First-principles data

DFT-PBEsol gives rhombohedral AlGaO₃ (R3̄) a lattice constant a of 4.887 Å, a lattice constant c of 13.26 Å, a density of 5.258 g/cm³ and a mean distance to the nearest neighbour of 1.884 Å. PET-OMAD-S+D3(BJ) (machine-learned potential) gives In4Se3S (P-6m2) a bulk modulus of 36 GPa. DFT (LDA) gives trigonal Mo₃Ti₃CN₅ (P3m1) (remark: doubtful: it includes the strain energy of another functional's geometry) a formation energy of -1.20 eV/atom. PET-MAD-S 1.6 (machine-learned potential) predicts that orthorhombic Te₂MoSe₉ (Cmmm) (remark: without LO-TO splitting) has a highest zone-center phonon frequency of 297 cm-1. DFT (LDA) gives Ba2ScTaO6 (Pmm2) (remark: doubtful) a formation energy of -3.70 eV/atom. PBE+U predicts that NaLuNi6O8 (P1) has a volume of 10.7 Å³/atom. rev-vdW-DF2 predicts that rock-salt HfN (Fm-3m) has a bulk modulus of 278 GPa. Experiment gives it a bulk modulus of 306 GPa (rock salt, from single-crystal elastic constants). MACE-MPA-0 (machine-learned potential) predicts that cubic Fe₄ScGd (F4̄3m) (remark: not the ground state) has a shear modulus (Hill average) of 42.76 GPa, a Young's modulus (Hill average) of 113.1 GPa, an elastic constant C11 of 156.8 GPa, an elastic constant C12 of 81.04 GPa and an elastic constant C44 of 46.35 GPa. SevenNet-0+D3(BJ) (machine-learned potential) gives orthorhombic ordered MgS₀.₈Se₀.₂ (Imm2) (remark: without LO-TO splitting) a highest zone-center phonon frequency of 352 cm-1. DFT-PBE gives rhombohedral ordered Ge₀.₄Si₀.₆ (R3m) (ε_biax = -2.4% in the (0001) plane) a volume of 20.8 Å³/atom. DFT-PBEsol gives orthorhombic osmium sesquisilicide (Pbcn) (ε_biax = +1.5% in the (001) plane) a lattice constant a of 11.32 Å, a lattice constant b of 9.105 Å, a lattice constant c of 5.525 Å, a density of 10.85 g/cm³, a mean distance to the nearest neighbour of 2.381 Å and a shortest distance from Os to its first shell of neighbours of 2.362 Å. In the lab, Os2Si3 (Pbcn) shows a = 11.094, b = 8.927, c = 5.551 Å (diffraction, on the paper's own axes). In the lab, unstrained Os2Si3 (orthorhombic, Pbcn) shows a density of 11.15 g/cm³ (X-ray density). DFT-PBE gives Pb2SnO4 (P42/mbc) (at 2 GPa) a mean electron effective mass of 0.31 m_e. DFT-PBE predicts that tetragonal In₃P₂As (I4̄m2) has a lattice constant a of 4.268 Å, a lattice constant c of 18.07 Å, a density of 4.858 g/cm³ and a mean distance to the nearest neighbour of 2.601 Å. DFT-PBEsol gives fluorite-type cobalt disilicide (Fm3̄m) a density of states within about 0.2 eV of the Fermi level of 0.337 states/eV per atom and a mean Fermi velocity of 7.628 10⁵ m/s. DFT-PBE predicts that hexagonal cadmium monosulfide (P6₃mc) (pressure: 3 GPa) has a mean electron effective mass of 0.13 m_e. Experimentally, CdS (wurtzite, P63mc) at ambient pressure has an electron mass of 0.21 m_e (300 K). MACE-MPA-0+D3(BJ) (machine-learned potential) predicts that rhombohedral ordered In₀.₅GaAl₀.₅O₃ (R3) (remark: without LO-TO splitting) has a highest zone-center phonon frequency of 670 cm-1. PBE+U predicts that triclinic Zn₂CuAs₂O₈ (P1̄) (ε_biax = +2.25% in the (010) plane) has a net magnetic moment of 0.08 μB/atom. DFT-PBE predicts that rhombohedral InB₃N₂As₂ (R3m) has a theoretical band gap of 0.00 eV. hybrid DFT (HSE06) predicts that a 2D slab of molybdic anhydride (in-plane strain: +1.6%, biaxial) has an electron affinity of 6.28 eV. DFT-PBE predicts that orthorhombic La₄N₂Se₃ (Pnnm) has a formation energy of -1.84 eV/atom. PET-MAD-S 1.6 (machine-learned potential) gives tetragonal Fe₂CaP₂ (I4/mmm) a volume of 14.3 Å³/atom. Experimentally, it has a volume of 14.84 Å³/atom (diffraction). DFT (r2SCAN) predicts that TiTa2NbN4 (R3m) (at 8 GPa) has a change in volume of -2.310 %. GFN1-xTB (tight binding) predicts that W3MoSe8 (P-6m2) (+0.5% biaxial strain in the (0001) plane) has a theoretical smallest direct gap of 1.249 eV. DFT-PBE gives zeta′-SnAu₅ a formation energy of -0.05 eV/atom. Measurements on it find a formation enthalpy of -34.8 kJ/mol (ζ′, hcp).